{"compound": "CoBaNaH₆", "space_group": "F4̄3m", "method": "HSE06", "volume [Å³/atom]": 12.0}
{"compound": "Na2MgGeS4", "space_group": "I-42m", "method": "PBEsol+D3", "volume [Å³/atom]": 19.6}
{"compound": "Cu₃Lu₃SeS₅", "space_group": "P31m", "method": "SevenNet-0 (machine-learned potential)", "volume [Å³/atom]": 20.1}
{"compound": "Se", "space_group": "R3̄m", "system": "at 8 gigapascals", "method": "PBEsol+D3(BJ)", "volume [Å³/atom]": 19.4, "experiment": "Se (P21/c) at ambient pressure: volume 28.47 Å³/atom (173 K, diffraction)"}
{"compound": "Zn₃Be₂SSe₄", "space_group": "R3m", "method": "r²SCAN", "volume [Å³/atom]": 20.0}
{"compound": "PdRhLa₂B₂N₂", "space_group": "P4̄m2", "method": "PET-OMat-S (machine-learned potential)", "volume [Å³/atom]": 14.3}
{"compound": "C6H4N2Se", "space_group": "P21/c", "system": "at 6 GPa", "method": "r²SCAN+D3(BJ)", "volume [Å³/atom]": 9.5, "experiment": "C6H4N2Se (P21/c) at ambient pressure: volume 12.63 Å³/atom (291 K, diffraction)"}
{"compound": "HgAg4As2", "space_group": "R-3m", "method": "r²SCAN", "volume [Å³/atom]": 19.2}
{"compound": "Ir₄V₂Ti₂ScY", "space_group": "C222", "system": "(001)-plane biaxial strain: -1.5%", "method": "HSE06", "volume [Å³/atom]": 17.7}
{"compound": "Ca2Ir4InGe3", "space_group": "P-4m2", "system": "-1.2% uniaxial strain along [001]", "method": "r²SCAN+D3(BJ)", "volume [Å³/atom]": 18.4}
{"compound": "pyrochlore Sn₂La₂O₇", "system": "[110] axis strained uniaxially by +1.5%", "method": "PBEsol", "volume [Å³/atom]": 14.0}
{"compound": "CuInO", "space_group": "Cmme", "system": "at 7.5 gigapascals", "method": "optB88-vdW", "volume [Å³/atom]": 14.8}
{"compound": "SnMgS₂", "space_group": "Pmmm", "method": "r²SCAN", "volume [Å³/atom]": 21.3}
{"compound": "HfInSe2", "space_group": "R-3m", "method": "r²SCAN", "volume [Å³/atom]": 27.7}
{"compound": "C₆H₃Cl₃", "space_group": "C2/c", "method": "PET-OMat-S+D3(BJ) (machine-learned potential)", "volume [Å³/atom]": 14.5}
{"compound": "UCs₂O₂Cl₄", "space_group": "C2/m", "system": "(010)-plane biaxial strain: +4.5%", "method": "r²SCAN+SOC", "volume [Å³/atom]": 31.4, "experiment": "unstrained UCs2O2Cl4 (C2/m): volume 28.58 Å³/atom (100 K, diffraction)"}
{"compound": "Zn₂CuPdCa₄", "space_group": "P6̄m2", "method": "r²SCAN+D3(BJ)", "volume [Å³/atom]": 27.6}
{"compound": "Co₂Ru₂MoNb", "space_group": "Cm", "method": "SevenNet-l3i5 (machine-learned potential)", "volume [Å³/atom]": 13.7}
{"compound": "VTa₂HfC₃", "space_group": "R3m", "system": "(0001)-plane biaxial strain: -1%", "method": "r²SCAN", "volume [Å³/atom]": 12.0}
{"compound": "Al₆CuPtRh", "space_group": "P4mm", "method": "MACE-MPA-0 (machine-learned potential)", "volume [Å³/atom]": 17.0}
{"compound": "Hf", "space_group": "Im3̄m", "method": "LDA+SOC", "volume [Å³/atom]": 20.3, "experiment": "Hf (P63/mmc): volume 22.38 Å³/atom (diffraction)"}
{"compound": "C3H3N7S3", "space_group": "P-1", "method": "rVV10", "volume [Å³/atom]": 13.4}
{"compound": "Ge₃Sn₈C", "space_group": "P3m1", "system": "(0001)-plane biaxial strain: +3%", "method": "PBEsol", "volume [Å³/atom]": 29.7}
{"compound": "Au₂Zr₃", "space_group": "I4/mmm", "method": "r²SCAN+SOC", "volume [Å³/atom]": 20.6}
{"compound": "ZrHg2Sb", "space_group": "I-4m2", "system": "-0.8% biaxial strain in the (001) plane", "method": "PET-MAD-S 1.6 (machine-learned potential)", "volume [Å³/atom]": 22.0}
{"compound": "PdCoFe₁₀", "space_group": "C2/m", "system": "[010] axis strained uniaxially by +1%", "method": "PBEsol", "volume [Å³/atom]": 11.5}
{"compound": "GaRh₂Ti", "space_group": "Fm3̄m", "method": "vdW-DF-cx", "volume [Å³/atom]": 13.9}
{"compound": "SbGaO₃", "space_group": "Cm", "method": "HSE06", "volume [Å³/atom]": 13.2}
{"compound": "InAgTeS", "space_group": "I2₁2₁2₁", "system": "[100] axis strained uniaxially by +2%", "method": "PET-MAD-S 1.6+D3(BJ) (machine-learned potential)", "volume [Å³/atom]": 28.3}
{"compound": "In₅CN₄", "space_group": "I4/m", "method": "GFN1-xTB (tight binding)", "volume [Å³/atom]": 14.4}
{"compound": "GaRhSrO₆", "space_group": "P312", "method": "PBEsol", "volume [Å³/atom]": 13.5}
{"compound": "ZnCoZrSc", "space_group": "P4mm", "method": "MACE-MPA-0 (machine-learned potential)", "volume [Å³/atom]": 17.2}